Calculated properties

Ta3Sn in Pm-3n / DFT (r2SCAN) / atomic volume 18.5 Å³ per atom [lab value: volume 18.36 Å³/atom (diffraction)]
LiZrPt2 in P63/mmc / DFT (r2SCAN) / atomic volume 16.6 Å³ per atom
Mg5Pd4As3 in P-43m / DFT (r2SCAN) / atomic volume 18.8 Å³ per atom
InGaS2 in Pmn21 / DFT (r2SCAN) / atomic volume 23.2 Å³ per atom
As2O3Te2Cl8 in I41/amd / r2SCAN+rVV10 / atomic volume 26.2 Å³ per atom
SrMgH2F2 in Cmc21 / optB86b-vdW / atomic volume 13.1 Å³ per atom
Ra2SrBr6 in P-62m / r2SCAN+rVV10 / atomic volume 33.4 Å³ per atom
spinel CuIn5S8 / r2SCAN+rVV10 / atomic volume 21.8 Å³ per atom